Computed values

BiO4Sc (space group Cmmm, #65)
functional: r2SCAN+rVV10
formation energy per atom: -2.20 eV/atom

Ba26LuNO26 (space group Fm-3m, #225)
functional: first-order quasi-harmonic phonons in HSE06 (with r2SCAN's k-mesh correction)
HSE06 volume at 300 K including vibrational effects: 21.21 Å³/atom
absolute ratio of negative- to positive-Grüneisen mode contributions to thermal expansion at 300 K (HSE06): 0.00 %

ZnMnN2 (space group P3m1), elements: metals
functional: r²SCAN
ΔE for the lowest-energy site swap of two unlike atoms: 1.88 eV

Co15MoO32Sr8 (space group Pm, #6)
functional: r2SCAN+U
remark: the magnetic order is undecided
highest magnetic moment on any atom: 2.88 μ_B
magnetisation μ0M: 0.00 T

B2NbO6Rb (space group Pna2_1, #33)
functional: r²SCAN
volume per atom: 13.8 Å³/atom
experiment: B2NbO6Rb (Pc): volume = 13.71 Å³/atom (diffraction)

O9Pa2Th2 (space group P-3m1, #164)
functional: r²SCAN
bulk modulus: 204 GPa

SrAl2Te4 (space group Fddd)
functional: r2SCAN+rVV10
magnetic moment: 0.00 μ_B/atom

Br18Cs6InPb5(2 1 0) (space group P1, #1)
functional: r2SCAN+rVV10
surface energy γ: 0.21 J/m²

Mg3SSe2 (space group Cc, #9)
functional: r2SCAN+rVV10
magnetic moment: 0.00 μ_B/atom

W3P (space group I-42m)
functional: r²SCAN
formation energy per atom: -0.11 eV/atom

La12O24Sn2SrTc (space group P1, #1)
functional: r²SCAN
volume per atom: 17.4 Å³/atom

Co5Nb (space group P4/mmm, #123)
functional: r²SCAN
highest magnetic moment on any atom: 2.05 μ_B
magnetisation μ0M: 0.95 T
Fermi-level spin polarization magnitude: 81 %
magnetic energy difference ΔE = E_other − EFM (lowest-energy other order): 6 meV per magnetic atom

CdF6Ni (space group R-3, #148)
functional: HSE
calculated smallest direct band-gap energy Eg,dir: 3.97 eV
calculated fundamental gap including spin–orbit effects: 3.97 eV

Cd14GeTe16 (space group P-42m, #111)
functional: r2SCAN+rVV10
density ρ: 5.72 g/cc
formation energy with respect to competing phases: 7 meV/atom
energy of cohesion: 2.49 eV/atom

Ca21HgSn6Te28 (space group R-3), neutral Ca vacancy, Ca-rich
functional: r²SCAN
defect formation enthalpy ΔHf: 4.58 eV

BaN4PaW (space group P4/nmm, #129)
functional: r2SCAN+rVV10
formation energy per atom: -1.40 eV/atom

C4ScTaW2 (space group Pnma, #62), isolated Cu impurity
functional: r²SCAN
enthalpy of solution of Cu: 3.67 eV
Cu dissolution enthalpy under solute-saturated conditions: 3.67 eV
Cu solute misfit volume ΔV: 9.3 Å³
solution enthalpy difference (at saturation minus from the element): 0.00 eV

Cu2O5Si2 (space group P2_1, #4)
functional: r²SCAN
density ρ: 3.17 g/cc
energy of cohesion: 5.57 eV/atom

Ag2F2SSeSr2 (space group R3m, #160)
functional: r2SCAN+rVV10
formation energy per atom: -2.22 eV/atom

GePd3Sb2 (space group Pnma, #62)
functional: r²SCAN
magnetic moment: 0.00 μ_B/atom

MgSi62Tc (space group R3m, #160)
functional: r²SCAN
magnetic moment: 0.00 μ_B/atom

HHf4N4Ta (space group I4/m, #87)
functional: GGA-PBEsol
density ρ: 14.26 g/cc
formation energy with respect to competing phases: 53 meV/atom
D(EF): 0.21 per eV per atom

Al2CuGa2Ge8Li3N16(1 -1 1) (space group P1, #1)
functional: r²SCAN
remark: may be polar
surface energy γ: 1.88 J/m²

Gd2O7Si2 (space group C2/m, #12)
functional: r2SCANh
magnetic moment: 0.00 μ_B/atom

K2MgTiS4 (space group Fddd)
functional: r2SCAN+rVV10
volume per atom: 27.2 Å³/atom

Ga2GeSiSe2 (space group R-3m)
functional: r2SCAN+rVV10
bulk modulus: 39 GPa

Cu2GeI4 (space group P-3m1)
functional: HSE06 with spin-orbit coupling
difference between the direct and fundamental band gaps (HSE06+SOC): 0.00 eV
HSE06 band gap reduction due to spin-orbit coupling: 0.34 eV

Ba3Ge3SeSn (space group Fmm2, #42)
functional: r²SCAN
density ρ: 5.26 g/cc
energy of cohesion: 4.02 eV/atom

Ga3LiNi2 (space group P4/mmm, #123)
functional: r²SCAN
calculated electronic band gap: 0.00 eV

PbZn(BO3)2 (space group P2/c)
functional: r2SCAN+rVV10
density ρ: 6.35 g/cc
energy of cohesion: 5.39 eV/atom

B8Ir8Na5 (space group I4/mmm, #139)
functional: r2SCAN+rVV10
volume per atom: 16.5 Å³/atom

Rb4Hf5O12 (space group P-3)
functional: r2SCAN+rVV10
calculated smallest direct band-gap energy Eg,dir: 4.77 eV